Computed values

Compound  Symmetry  System  Method  Calculated widest band gap in the vicinity of the Fermi level [eV]  Calculated energy separation between the highest filled and lowest empty states [eV]  measured
Bi₂InSe₄I  C2/m  -  HISS  2.081  2.081  -
scheelite LaNbO₄  -  aluminum-on-niobium substitution (AlNb), 1 out of 8  DFT (PBEsol)  3.826  0.000  undoped LaNbO4 (monoclinic fergusonite, C2/c): band gap = 4.35 eV (powder, UV-vis diffuse reflectance)